## trirutile Cr2WO6
DFT-PBEsol results
remark: not the ground state
atomic volume: 10 Å³ per atom
experimental value: volume 10.35 Å³/atom (diffraction)

## Cd4SnSe5 (C2/m, no. 12), neutral missing Se atom (site 3 of 3), relative to the pure elements, supercell of 30 atoms
DFT-PBEsol results
formation energy E_f: 2.3 eV